Calculated properties

formula; space group; case; theory; remark; result; measured
CuZn4O5; R3m; -; MACE-MPA-0 (machine-learned potential); -; elastic stiffness constant C44 26.08 GPa; -
InGaSeTe; P4mm; -; optB88-vdW; doubtful: it includes the strain energy of another functional's geometry; formation energy per atom -0.06 eV per atom; -
CuTe; -; ultrathin sheet, biaxially strained in plane by +0.5%; PET-OMAD-S (machine-learned potential); without LO-TO splitting; top zone-centre optical mode 205 cm^-1; -
AlBN2; Pmc2_1; under uniaxial strain of +1% in the [100] direction; CHGNet 0.3.0+D3(BJ) (machine-learned potential); -; volume 8.0 Å3/atom; -
rock-salt RbBr; -; under biaxial strain of +2% in the (001) plane, other dimensions fixed; PBE0@PBE; -; theoretical E_gap 6.14 eV; unstrained RbBr (NaCl structure, Fm-3m): band gap = 7.51 eV
Ni5Co3Al8; Pmmm; -; SevenNet-l3i5 (machine-learned potential); -; volume 12.0 Å3/atom; -
ScSb3Se2Te4; R3m; -; DFT (LDA); -; formation energy per atom -0.47 eV per atom; -
Th2SbN2; I4/mmm; -1% biaxial strain in the (001) plane; DFT (PBEsol); -; "density of states N(E) averaged over approximately E_F ± 0.2 eV 0.196 states/eV per atom; strain energy per atom 2.630 meV atom⁻¹; average of the two in-plane principal stresses (tension taken as positive) -1.952 GPa"; -
orthorhombic InS; Pnnm; -; HSE06+D3(BJ); -; theoretical smallest direct gap 2.306 eV; smallest direct gap = 2.58 eV (orthorhombic, single crystal, 10 K, optical absorption)
Ca3Ir2CrO9; Cmcm; -; DFT (r2SCAN); -; theoretical k-mesh bandgap (can be wider than the actual bandgap, values under 0.1 eV given as 0) 0.00 eV; -
ordered MoS0.5Se1.5; -; ultrathin sheet, biaxially strained in plane by +0.75%; DFT (r2SCAN); doubtful; valence band maximum below the vacuum level 5.87 eV; -
ZrTa4C5; R-3m; -; PET-OMAD-S (machine-learned potential); -; "VRH shear modulus G 162.4 GPa; aggregate Young's modulus Y (VRH) 410.0 GPa; elastic stiffness constant C11 493.6 GPa; elastic stiffness constant C12 162.6 GPa; elastic stiffness constant C13 208.5 GPa; elastic stiffness constant C33 441.8 GPa"; ZrTa4C5 (Fm-3m): shear modulus = 178 GPa (298 K, about 91% dense), Young's modulus = 406.4 GPa (298 K, about 91% dense)
MnFe2Pd3; Pmmm; -; DFT (PBEsol); -; magnetic moment 1.77 μB/atom; -
hcp Ti; -; (0001)-plane biaxial strain: +0.5%; DFT (PBE); without LO-TO splitting; top zone-centre optical mode 184 cm^-1; -
B3AlIn2N6; P31m; -; SevenNet-l3i5 (machine-learned potential); -; volume 10.0 Å3/atom; -
TiHfSi; P6_3/mmc; (0001)-plane biaxial strain: -1.2%; DFT (PBE); -; theoretical E_gap 0.00 eV; -